Simulation summary

We ran LDA on KSbI4 (C2/m) (+0.75% biaxial strain in the (100) plane) and found that its calculated VBM–CBM gap is 1.44 eV.
We ran HSE06 on Dy2RePt3Si4 (P-4m2) and found that its calculated VBM–CBM gap is 0.00 eV.
We ran HSE06 on RaAg2SiSe4 (I222, no. 23) and found that its calculated VBM–CBM gap is 1.39 eV.
We ran SCAN on MgSc2Ge2 (P4/mbm, no. 127) and found that its calculated VBM–CBM gap is 0.00 eV.
When SrCo2O3 (Cmmm, no. 65) (+3.38% shear strain between [001] and [010]) is calculated with HSE03, the calculated VBM–CBM gap is 0.00 eV.
When LSAO (SrLaAlO4) (I4mm, no. 107) is calculated with GW (G0W0 from r2SCAN), the calculated VBM–CBM gap is 5.00 eV.
We ran LDA on W4Se5Te3 (Cm) (+2.4% uniaxial strain along [010]) and found that its calculated VBM–CBM gap is 0.77 eV.
We ran HSEsol on BaHgAsF (P4/nmm, no. 129) and found that its calculated VBM–CBM gap is 0.00 eV.
When L21 MnCo2Ge (+2% biaxial strain in the (111) plane) is calculated with LDA, the calculated VBM–CBM gap is 0.00 eV. When unstrained MnCo2Ge (L21 Heusler, Fm-3m) is measured, the band gap is 0 eV (metallic, no gap).
When MgCu2HfTe4 (I-42m, no. 121) is calculated with HSE06, the calculated VBM–CBM gap is 1.86 eV.
We ran r2SCAN-L on Gd2MoO2 (I4/mmm) and found that its calculated VBM–CBM gap is 0.00 eV.
We ran PBEsol on RuSn2 (I4/mcm) and found that its calculated VBM–CBM gap is 0.00 eV.